Calculated properties

Hg6SeTe5 (P2/m)
functional: r²SCAN
electronic DOS in a window of about ±0.4 eV centered on the Fermi energy: 0.291 states/eV per atom

cubic perovskite CsCaF₃ (Pm3̄m, no. 221), -2% (001) biaxial strain
functional: PBE0@PBE
computed direct band gap: 10.36 eV

tetragonal K₂NiO₂ (I4/mmm, no. 139)
functional: r²SCAN
maximum local spin moment: 1.301 μB

K2PbSnCl6 (P4/mmm)
functional: MS2
computed E_gap: 1.32 eV

Al4PAs3 (Cm)
functional: MACE-MPA-0+D3(BJ) (machine-learned potential)
atomic volume: 22.2 Å3/atom

BaSrZr2O6 (Amm2)
functional: DFT-LDA
remark: doubtful: it includes the strain energy of another functional's geometry
formation energy: -3.79 eV atom⁻¹

monoclinic MgSn₃O₄ (Cm, no. 8), +2.4% [001] uniaxial strain
functional: PBE+D3(BJ)
strain energy per atom: 1.582 meV atom⁻¹
σ_uniaxial (tensile > 0): 1.234 GPa

wurtzite BeS
functional: GGA-PBEsol
remark: without LO-TO splitting
ω_max(Γ): 609 cm⁻¹

tetragonal Sn₃CuO₄ (P4mm, no. 99)
functional: r²SCAN+rVV10
computed E_gap: 0.00 eV

orthorhombic Ti₄CN₃ (Pmmm, no. 47), P = 3 GPa
functional: r²SCAN
computed E_gap: 0.00 eV

tetragonal Sc₂PI₃ (P4/mmm, no. 123)
functional: BLYP
bulk modulus B0: 42 GPa

orthorhombic Ga₄TeSeS₂ (Ama2, no. 40)
functional: GGA-PBEsol
formation energy: -0.39 eV atom⁻¹

rock salt InN, fixed HfN cell
functional: GGA-PBE
remark: doubtful
ν_VRH: 0.285
polycrystalline longitudinal elastic wave velocity vl: 6.938 km s⁻¹

cubic GaP
functional: GLLB-SC
computed direct band gap: 3.240 eV
experimental value: smallest direct gap 2.88 eV (0 K)

tetragonal SiO₂ (I4/mmm, no. 139), P = 3 GPa
functional: HSE06@PBE
computed direct band gap: 7.180 eV
experimental value: SiO2 (P42/mnm) at ambient pressure: optical gap 8.75 eV (single crystal, 290 K, optical absorption threshold)

BAlP2 (P3m1)
functional: PET-MAD-S 1.6 (machine-learned potential)
atomic volume: 15.9 Å3/atom

hexagonal AgCu₂Sn (P6̄m2, no. 187), +1.6% (0001) biaxial strain
functional: PET-OMAD-S (machine-learned potential)
strain energy per atom: 3.123 meV atom⁻¹
average in-plane stress (tensile positive): 1.552 GPa

alpha-NaCoO₂, -3% [0001] uniaxial strain
functional: GGA-PBEsol
remark: doubtful
ε∞ (isotropic average): 8.332
static refractive index n(0) averaged over directions: 2.887

hexagonal SiSn (P6₃/mmc, no. 194)
functional: revPBE
computed E_gap: 0.00 eV

monoclinic LaBrCl₂ (Pm, no. 6)
functional: GGA-PBEsol
unit-cell parameter a: 7.496 Å
b-axis lattice constant: 4.354 Å
lattice constant c: 7.587 Å
density: 4.431 g/cm³
mean NN distance: 2.950 Å
∠(a, c) of the conventional cell: 118.7 deg

GaBAs2 (P-4m2), on the lattice of GaBP2
functional: GGA-PBEsol
computed E_gap: 0.00 eV

rhombohedral HfTa₂MoC₄ (R3m, no. 160), +3% [11̄00] uniaxial strain
functional: GGA-PBEsol
electronic DOS in a window of about ±0.2 eV centered on the Fermi energy: 0.329 states/eV per atom
strain energy per atom: 14.43 meV atom⁻¹
σ_uniaxial (tensile > 0): 13.90 GPa

trigonal NbMo₃S₇Se (P3m1, no. 156), +1% (0001) biaxial strain
functional: rSCAN
remark: doubtful
electronic DOS in a window of about ±0.4 eV centered on the Fermi energy: 0.186 states/eV per atom

HfO₂, two-dimensional crystal
functional: HSE06@PBE
IP: 9.10 eV

Cd4ZnSe4Te (R3m), +2% uniaxial strain along [0001]
functional: HSEsol
computed direct band gap: 0.491 eV

trigonal PtCuAl₃ (P3m1, no. 156)
functional: GGA-PBE
remark: without LO-TO splitting
ω_max(Γ): 361 cm⁻¹

LiBiO3 (R-3c), -1% biaxial strain in the (0001) plane
functional: MACE-MPA-0 (machine-learned potential)
atomic volume: 12.4 Å3/atom

tetragonal LaLuAl₂O₆ (I4̄2m, no. 121), +2% (001) biaxial strain
functional: PBE+D4
direction-averaged hole mass mh (harmonic mean): 1.242 m_0

hexagonal CoPtCu₆ (P6̄m2, no. 187)
functional: GGA-PBEsol
electronic DOS in a window of about ±0.2 eV centered on the Fermi energy: 0.843 states/eV per atom
spin polarization around the Fermi energy: -61.20 %
maximum local spin moment: 1.466 μB

WMoSe4 (P-3m1)
functional: GGA-PBEsol
direction-averaged hole mass mh (harmonic mean): 1.020 m_0

rhombohedral GaAlAs₂ (R3m, no. 160), -1.6% (0001) biaxial strain
functional: GGA-PBEsol
remark: doubtful
static εr: 13.3

monoclinic SnSi₂O₆ (C2, no. 5)
functional: GGA-PBE
atomic volume: 14.9 Å3/atom